{"compound": "RbCl2F", "space_group": "#123", "system": "neutral Vac_Cl defect, calculated in a cell of 32 atoms", "method": "HSE06 hybrid DFT", "remark": "doubtful: two programs disagree under PBEsol", "maximum site-projected spin moment [Bohr magnetons]": 0.540}
{"compound": "TlCoBiCl6", "space_group": "#149", "system": "(11-20) face, 6.7 Å thick", "method": "HSE06 hybrid DFT", "maximum site-projected spin moment [Bohr magnetons]": 2.644}
{"compound": "Co2Se3", "system": "(0001) film, about 10 Å thick, with Cr for the outermost Co", "method": "DFT (PBEsol)", "remark": "doubtful: a label or description may not fit the structure that was computed", "maximum site-projected spin moment [Bohr magnetons]": 2.522}
{"compound": "Nd2BiSb3O8I2", "space_group": "I4mm", "method": "HSE06 hybrid DFT", "maximum site-projected spin moment [Bohr magnetons]": 2.829}
{"compound": "KGdTe2", "space_group": "#166", "method": "r²SCAN+SOC", "remark": "doubtful", "maximum site-projected spin moment [Bohr magnetons]": 6.747, "largest magnitude of the atomic orbital moment μL [Bohr magnetons]": 0.008}
{"compound": "plutonium monosilicide", "space_group": "#62", "system": "(0 0 1) face, 11.2 Å thick", "method": "DFT (PBEsol)", "remark": "doubtful: the result may have an error that comes from the set-up or the analysis", "maximum site-projected spin moment [Bohr magnetons]": 5.131}
{"compound": "post-perovskite sodium zinc fluoride", "system": "neutral Vac_Na defect, calculated in a cell of 30 atoms", "method": "r2SCAN meta-GGA", "maximum site-projected spin moment [Bohr magnetons]": 0.067}
{"compound": "AgBSe2", "space_group": "#1", "system": "Sb_Se defect (site 2 of 4), substitution level 1/16", "method": "HSE06 hybrid DFT", "remark": "doubtful: differences from other cells or methods may come from unequal k-meshes, smearings or other settings", "maximum site-projected spin moment [Bohr magnetons]": 0.457}
{"compound": "CaNi2O5", "space_group": "#59", "system": "(1 0 0) face, 3.6 Å thick", "method": "r2SCAN meta-GGA", "maximum site-projected spin moment [Bohr magnetons]": 0.690}
{"compound": "Cs4RuO4", "space_group": "#12", "system": "(0 1 0) face, 13.2 Å thick", "method": "DFT-LDA", "maximum site-projected spin moment [Bohr magnetons]": 1.253}
{"compound": "InNiO3", "space_group": "R3c", "method": "EV93", "maximum site-projected spin moment [Bohr magnetons]": 0.843}
{"compound": "CeY3S6", "space_group": "P21/m", "system": "(010) surface, 3.9 Å film", "method": "r2SCAN meta-GGA", "maximum site-projected spin moment [Bohr magnetons]": 1.001}
{"compound": "RbCrSe2", "space_group": "#166", "system": "(11-20) face, 5.7 Å thick", "method": "r2SCAN meta-GGA", "maximum site-projected spin moment [Bohr magnetons]": 3.257}
{"compound": "ZrMoO5", "space_group": "#15", "system": "H_O defect (site 2 of 3), substitution level 1/20", "method": "DFT (PBEsol)", "remark": "doubtful: the result may have an error that comes from the set-up or the analysis", "maximum site-projected spin moment [Bohr magnetons]": 0.381}
{"compound": "Cr2InCl6", "space_group": "#162", "system": "(11-20) face, 12.4 Å thick", "method": "r2SCAN meta-GGA", "maximum site-projected spin moment [Bohr magnetons]": 3.503}
{"compound": "Co2Te2ClBr", "space_group": "#25", "system": "neutral Te_Co defect (next to 2 Br and 4 Te), calculated in a cell of 24 atoms", "method": "BEEF-vdW", "maximum site-projected spin moment [Bohr magnetons]": 0.008}
{"compound": "LiNi2IO6", "space_group": "#146", "method": "LDA+U", "maximum site-projected spin moment [Bohr magnetons]": 1.704}
{"compound": "VAlF5", "space_group": "#71", "system": "(0 0 1) face, 3.8 Å thick", "method": "HSE06 hybrid DFT", "maximum site-projected spin moment [Bohr magnetons]": 2.519}
{"compound": "Sr2GdO4", "space_group": "#55", "system": "(1 0 0) face, 12.2 Å thick", "method": "HISS", "maximum site-projected spin moment [Bohr magnetons]": 6.836}
{"compound": "rock-salt magnesium selenide", "space_group": "#225", "system": "Si_Se defect, substitution level 1/27", "method": "r2SCAN meta-GGA", "remark": "doubtful", "maximum site-projected spin moment [Bohr magnetons]": 0.804}
{"compound": "half-Heusler GdPdBi", "method": "r2SCAN meta-GGA", "maximum site-projected spin moment [Bohr magnetons]": 7.084}
{"compound": "strontium stannate", "space_group": "#74", "system": "Ir_Sr defect, substitution level 1/8", "method": "DD-PBE0", "remark": "doubtful: the result may have an error that comes from the set-up or the analysis", "maximum site-projected spin moment [Bohr magnetons]": 2.249}
{"compound": "RhNiCu4", "space_group": "P4/mmm", "system": "(110) surface, 3.6 Å film", "method": "PBEsol+SOC", "maximum site-projected spin moment [Bohr magnetons]": 0.513, "largest magnitude of the atomic orbital moment μL [Bohr magnetons]": 0.082}
{"compound": "Ca4IrO6", "space_group": "#167", "method": "DFT-LDA", "maximum site-projected spin moment [Bohr magnetons]": 0.557, "experimental value": "ordered moment = 0.42 μB (for Ir, taking the moments' arrangement from a calculation, at 4 K, by neutron diffraction, on a powder)"}